Simulation summary

Within r2SCAN meta-GGA, Ca3SiO (Imma) (-3.6% uniaxial strain along [010]) (remark: doubtful: the gap is so narrow that the bands may be crossed or inverted) is found to have a calculated smallest direct gap of 0.030 eV. Measurements on unstrained Ca3SiO (Imma) find a band gap of 0.87 eV (powder, diffuse reflectance).
Within GGA-PBEsol, rhombohedral TlKI2 (R3m, No. 160) (uniaxially strained by +3% along [11-20]) is found to have a lowest optical phonon at the zone centre (negative if imaginary) of 41.63 cm⁻¹, a mean electronic relative permittivity of 4.122 and a long-wavelength refractive index (mean over directions) of 2.030.
Ba2ZrSnO6 (Fm-3m) was studied in MS-B86bl, where its volume equals 14.7 Å³/atom.
Within DFT-LDA, monoclinic Bi2CaS4 (C2/m, No. 12) is found to have a formation energy of -0.94 eV/atom.
AsTe2 (C2/m) (+3% shear strain between [001] and [010]) was studied in HISS, where its calculated band gap equals 0.00 eV.
tetragonal PtRu2Hf3 (P4/mmm, No. 123) (in the unit cell of Hf3Ru2Ni) was studied in GGA-PBEsol, where its density of states within about 0.2 eV of the Fermi level equals 0.641 states/eV per atom.
tetragonal AlTiSc2N (P4/mmm, No. 123) was studied in HSE06 hybrid DFT, where its density of states within about 0.2 eV of the Fermi level equals 0.533 states/eV per atom.
Within HISS, orthorhombic GaNi2Nb (Immm, No. 71) is found to have a calculated band gap of 0.00 eV. As measured, GaNi2Nb (Fm-3m) has a band gap of 0 eV (a metal, no gap).